Computed values

crystal, space group, functional, remark, result, measured
CsLuS2, P63/mmc, r²SCAN+rVV10, -, V/N 27 Å3/atom, -
NaB3O5, I-42d, r²SCAN+rVV10, -, minimum optical phonon frequency at q = 0 83 cm⁻¹; max. Gamma-point phonon frequency (incl. LO/TO splitting) 1493 cm⁻¹, -
Cs2PdSn6, P-62m, r²SCAN+rVV10, -, formation energy -0.2 eV/atom, -
Mg2CoH6, Fm-3m, DFT (r2SCAN), the magnetic order is undecided, net magnetic moment μ 0.1 Bohr magnetons per atom, -
2H-WSe2, P63/mmc, rev-vdW-DF2, -, V/N 21 Å3/atom, volume = 20.26 Å³/atom (diffraction)
Tl2PtBr4, Cmmm, hybrid DFT (HSE06), -, theoretical E_g^dir 2.26 eV, -
BaIBr, P4/nmm, DFT (r2SCAN), -, theoretical density 4.88 g/cm^3; decomposition energy ΔE_d (compound minus competing phases) 30 meV atom⁻¹; cohesive energy per atom 3.87 eV/atom, "BaIBr (Pnma): density = 5.2 g/cm³ (single crystal, Eu-doped)"
CaPb2GeS4, R-3m, DFT (r2SCAN), -, theoretical density 5.65 g/cm^3; cohesive energy per atom 3.88 eV/atom, -
Ni2SbTe2, R3m, r²SCAN+rVV10, -, V/N 21 Å3/atom, Ni2SbTe2 (P63/mmc): volume = 20.63 Å³/atom (diffraction)
KBeB3N4, Pmma, DFT (r2SCAN), -, V/N 14 Å3/atom, -
NaSbO2, C2/c, hybrid DFT (HSE06), without LO-TO splitting, top zone-centre optical mode 621 cm⁻¹, -
Ag2Hg, Immm, DFT-PBEsol, -, ω_ln 8.5 meV; product λ⟨ω²⟩ of EPC constant and mean square phonon frequency 28 meV², -
IrAs3, Im-3, Boltzmann equation in r²SCAN, -, lattice thermal conductivity (κ_xx + κ_yy + κ_zz)/3 at room temperature in r2SCAN 24.7 W/(m·K), "thermal conductivity = 9 W/(m K) (skutterudite, 300 K)"
scheelite-type PbMoO4, -, hybrid DFT (HSE06), -, theoretical E_g^dir 4.12 eV; theoretical density 6.70 g/cm^3; decomposition energy ΔE_d (compound minus competing phases) -75 meV atom⁻¹, "density = 6.95 g/cm³ (tetragonal 4/m, single crystal)"
Hg2ZrCl5, I4/m, "r²SCAN+D4, from the optical spectrum", -, conduction-electron plasma energy 2.35 eV, -
PaCO, C2/m, DFT (r2SCAN), -, V/N 13 Å3/atom, -